With HSE12, we obtain for SnGe4Se2Te3 in R3m a calculated direct band gap of 0.675 eV and a directionally averaged hole effective mass (harmonic mean) of 0.407 m_e.

With HSE06@PBE, we obtain for the (112̄0) face of rhombohedral Na₄HgP₂ (sodium mercury phosphide) in R3̄m (7.5 Å thick film) a calculated direct band gap of 1.122 eV.

With DFT-PBEsol, we obtain for the (101) face of tetragonal Rb₂TeO₂F₄ in I4/m (20.4 Å thick film) a calculated direct band gap of 3.294 eV.

Calculations on the (110) surface of AlN in P42/mnm (5.6 Å film) with HSE12s yield a calculated direct band gap of 3.295 eV. In the lab, AlN (F-43m) shows a smallest direct gap of 5.93 eV (film, spectroscopic ellipsometry).

Calculations on trigonal KRb₂At₃ in P3̄m1 with rev-vdW-DF2 yield a calculated direct band gap of 2.842 eV.

Calculations on a 2D slab of monoclinic Mo₃W₂S₆Se₄ in Cm (1-layer-thick film) with optB88-vdW yield a calculated direct band gap of 1.612 eV.

Calculations on a 2D slab of rhombohedral PbAt₂ in R3̄m (1-layer-thick film) with r²SCAN+rVV10 yield a calculated direct band gap of 2.769 eV.

Calculations on the (112̄0) face of hexagonal SrHOI in P6₃mc (8.4 Å thick film) with HISS yield a calculated direct band gap of 5.129 eV.

Calculations on a 2D slab of orthorhombic ZrSSe in Pmn2₁ (3L) with HSE06+D3 yield a calculated direct band gap of 1.516 eV.

Calculations on trigonal Ac₂SiBr₂ in P3̄m1 with DFT (LDA) yield a calculated direct band gap of 0.336 eV.

Calculations on orthorhombic CdHg₄Te₅ (cadmium mercury telluride) in Imm2 with HISS yield a calculated direct band gap of 0.464 eV. In the lab, Hg0.8Cd0.2Te (alloy, F-43m) shows a band gap of 0.16 eV (298 K, optical absorption).

With DFT-HSE06, we obtain for the (010) surface of TlGaO2 in Ima2 (4.0 Å film) a calculated direct band gap of 3.229 eV.

With mTASK, we obtain for the (010) surface of AgZnGaTe3 in Cm (4.3 Å film) a calculated direct band gap of 2.731 eV.

With DFT-PBEsol, we obtain for the (100) face of scandium aluminate perovskite (5.2 Å thick film) a calculated direct band gap of 3.161 eV.

With HISS+SOC, we obtain for the (101̄0) face of rhombohedral K₄ZnSb₂ (potassium zinc antimonide) in R3̄m (5.1 Å thick film) a calculated direct band gap of 0.738 eV.

Calculations on monoclinic InGaTe₃ (indium gallium telluride) in C2 with DFT-r2SCAN yield a calculated direct band gap of 0.768 eV.

Calculations on monoclinic CsNaMgO₂ (cesium sodium magnesium oxide) in C2/c with DFT (LDA) yield a calculated direct band gap of 3.043 eV.

With DFT (LDA), we obtain for the (100) face of tetragonal CsNaTe (cesium sodium telluride) in P4/nmm (13.1 Å thick film) a calculated direct band gap of 1.654 eV.

With PBE0@PBE, we obtain for cubic cesium hexafluoroplatinate(IV) in Fm3̄m a calculated direct band gap of 5.678 eV.

With DFT-HSE06, we obtain for monoclinic In₃P₂As in Cc a calculated direct band gap of 1.061 eV.

Calculations on the (100) face of tetragonal RbNa₂TaSe₄ (rubidium sodium tantalum selenide) in I4̄2m (7.5 Å thick film) with DFT-r2SCAN yield a calculated direct band gap of 2.560 eV.

Calculations on the (11-20) surface of KBiSeTe in R3m (6.6 Å film) with HISS+SOC yield a calculated direct band gap of 1.027 eV.

With DFT-r2SCAN, we obtain for the (010) surface of InAl3P4 in Cm (9.8 Å film) a calculated direct band gap of 2.244 eV.

Calculations on the (100) face of orthorhombic intermetallic Rb₃AuSn₄ in Pmmn (10.6 Å thick film) with DFT-HSE06 yield a calculated direct band gap of 0.404 eV.